Computed values

Measurements on Cr3Si (Pm-3n) find a = 4.558 Å (cubic). DFT (PBE) predicts that A15 trichromium silicide has a lattice constant a of 4.513 Å.

In experiments on Nb (Im-3m), a = 3.301 Å (bcc, 298 K) and the density is 8.55 g/cm³ (cubic). DFT (PBE) gives Nb (space group Im-3m) a lattice constant a of 3.305 Å, a density of 8.547 g/cm³, a mean distance to the nearest neighbour of 2.862 Å and a shortest distance between two atoms of 2.862 Å.

DFT (PBEsol) gives AgGaAsBr (space group Cc) a lattice constant a of 8.662 Å, a lattice constant b of 8.319 Å, a lattice constant c of 7.031 Å, a density of 5.329 g/cm³, a mean distance to the nearest neighbour of 2.480 Å and a β of the conventional cell of 125.1 °.

PBE+D3(BJ) predicts that a tin atom occupying an antimony lattice site (next to 2 Se and 4 Te) in Sb4Se3Te3 (space group P-1) (1 in 12) has a lattice constant a of 4.153 Å, a lattice constant b of 7.111 Å, a lattice constant c of 10.14 Å, a mean distance from the doped site to its 6 nearest neighbours of 3.011 Å and a change in volume per atom of -0.712 %.

DFT (PBEsol) gives HfNb2CN2 (space group P-3m1) a lattice constant a of 3.149 Å and a lattice constant c of 7.672 Å.

DFT (PBEsol) predicts that CoNiB2 (space group Amm2) has a lattice constant a of 2.974 Å, a lattice constant b of 2.873 Å, a lattice constant c of 7.213 Å, a density of 7.501 g/cm³, a mean distance to the nearest neighbour of 1.932 Å and a shortest distance between two atoms of 1.806 Å.

Experiment gives NiGe (Pnma) a = 5.381, b = 3.428, c = 5.811 Å (on the paper's own axes). DFT (PBEsol) predicts that orthorhombic nickel monogermanide (space group Pnma) has a lattice constant a of 5.321 Å, a lattice constant b of 3.439 Å, a lattice constant c of 5.736 Å, a density of 8.311 g/cm³, a mean distance to the nearest neighbour of 2.324 Å and a shortest distance between two atoms of 2.324 Å.

DFT (PBEsol) gives Ta substituting for Ti in cubic SrTiO3 (space group Pm-3m) (1 in 7) a lattice constant a of 3.913 Å, a mean distance from the doped site to its 6 nearest neighbours of 1.970 Å and a change in volume per atom of 1.621 %.

DFT (r2SCAN) predicts that a tellurium atom occupying an arsenic lattice site (next to 2 Al and 2 In) in In2AlAs2Sb (space group Imm2) (10% Te) has a lattice constant a of 4.353 Å, a lattice constant b of 4.381 Å, a lattice constant c of 18.52 Å, a mean distance from the doped site to its 4 nearest neighbours of 2.857 Å and a change in volume per atom of 2.655 %.

DFT (PBEsol) predicts that Ge substituting for Ga in GaAlN2 (space group Pmn21) (1 in 8) has a lattice constant a of 3.155 Å, a lattice constant b of 5.457 Å, a lattice constant c of 5.126 Å, a mean distance from the doped site to its 4 nearest neighbours of 1.914 Å and a change in volume per atom of 1.140 %.

As measured, LiTaO3 (R-3c) has a = 5.22, c = 13.763 Å (trigonal). As measured, LiTaO3 (trigonal (3m), R3c) has a density of 7.46 g/cm³ (single crystal). DFT (r2SCAN) predicts that lithium metatantalate (LiTaO3) (space group R-3c) has a lattice constant a of 5.187 Å, a lattice constant c of 13.70 Å, a density of 7.364 g/cm³, a mean distance to the nearest neighbour of 1.968 Å and a mean distance from Li to its 3 nearest neighbours of 1.963 Å.

PBE+D3(BJ) predicts that a gallium atom occupying a tin lattice site (site 3 of 3) in Sn3PtSe8 (space group P2/m) (1 in 6) has a lattice constant a of 6.639 Å, a lattice constant b of 3.835 Å, a lattice constant c of 10.88 Å, a mean distance from the doped site to its 6 nearest neighbours of 2.636 Å and a change in volume per atom of -3.967 %.